Simulation summary

Task: estimate the LDA result for FeV [Pm-3m] (-3% biaxial strain in the (001) plane) (remark: doubtful).
Answer: volume per atom 11.0 Å3/atom
Experimentally, unstrained FeV (Pm-3m) has a volume of 12.32 Å³/atom (diffraction).

Q: What does AM05 give for tantalum zinc silicide (TaZn₂Si) [P4/mmm, no. 123]?
A: The volume per atom is 14.3 Å3/atom.

Q: What does MACE-MPA-0 (machine-learned potential) give for LaCu2Si [R-3m]?
A: The volume per atom is 19.1 Å3/atom.

Task: estimate the GFN1-xTB (tight binding) result for PbTe2 [I4/mcm].
Answer: volume per atom 27.7 Å3/atom

Task: estimate the rVV10 result for Zr2TiS3Se3 [P3m1].
Answer: volume per atom 23.4 Å3/atom

Q: What does TM give for lutetium gold silicide (LuAuSi) [P6₃/mmc, no. 194]?
A: The volume per atom is 19.0 Å3/atom.
In experiments on LuAuSi (P-6m2), the volume is 18.79 Å³/atom (diffraction).

Task: estimate the r²SCAN result for zirconium titanium sulfide (ZrTi₃S₈) [R3̄m, no. 166].
Answer: volume per atom 20.7 Å3/atom

Task: estimate the r²SCAN result for zinc sulfide (ZnS) [P6₃mc, no. 186] (+1% uniaxial strain along [1-100]).
Answer: volume per atom 19.7 Å3/atom
Experimentally, unstrained ZnS (16-layer polytype, P63mc) has a volume of 19.78 Å³/atom (diffraction).

Q: What does vdW-DF2 give for SrPb4Se2S3 [Immm]?
A: The volume per atom is 30.8 Å3/atom.

Q: What does PET-OMAD-S (machine-learned potential) give for VRu₂Zn intermetallic [P4/mmm, no. 123] (at 4 GPa)?
A: The volume per atom is 12.8 Å3/atom.

Task: estimate the r2SCAN+rVV10 result for AlB2-type ZrB2 [P6/mmm].
Answer: volume per atom 10.3 Å3/atom
In experiments on it, the volume is 10.18 Å³/atom (diffraction).

Task: estimate the MS0 result for W₄Al₃ intermetallic [I4/mmm, no. 139].
Answer: volume per atom 15.3 Å3/atom

Task: estimate the r2SCAN+D3(BJ) result for Mo₂W₂Se₇S [Cm, no. 8].
Answer: volume per atom 20.2 Å3/atom

Q: What does r²SCAN give for V2TaSn [Cmcm] (-1.5% biaxial strain in the (001) plane)?
A: The volume per atom is 15.9 Å3/atom.

Task: estimate the HSE result for strontium calcium gold antimonide (Sr₃CaAu₄Sb₄) [Fmm2, no. 42].
Answer: volume per atom 28.2 Å3/atom

Q: What does BEEF-vdW give for MgInI2Cl [P4/mmm]?
A: The volume per atom is 34.8 Å3/atom.

Q: What does MS-B86bl give for HfCo₂Au intermetallic [P4/mmm, no. 123]?
A: The volume per atom is 14.0 Å3/atom.

Q: What does LDA give for Al3BN2Sb2 [Cm]?
A: The volume per atom is 15.5 Å3/atom.

Task: estimate the optB88-vdW result for AlB2-type WB₂ [P6/mmm, no. 191].
Answer: volume per atom 8.9 Å3/atom
In experiments on it, the volume is 8.03 Å³/atom (diffraction).

Q: What does GGA-PBEsol give for magnesium iridium gallium germanide (Mg₃IrGa₃Ge₂) [P6̄2m, no. 189]?
A: The volume per atom is 17.4 Å3/atom.

Task: estimate the SevenNet-l3i5 (machine-learned potential) result for NbTiMo₄ intermetallic [Cmmm, no. 65].
Answer: volume per atom 16.3 Å3/atom

Task: estimate the r²SCAN result for rutile-type ZrO₂ (at 8 GPa).
Answer: volume per atom 12.4 Å3/atom
In the lab, ZrO2 (P21/c) at ambient pressure shows a volume of 11.74 Å³/atom (diffraction).

Q: What does GGA-PBEsol give for CdZn4SeTe4 [Imm2]?
A: The volume per atom is 27.9 Å3/atom.

Task: estimate the r²SCAN result for Sr2CuZn [R3m].
Answer: volume per atom 32.8 Å3/atom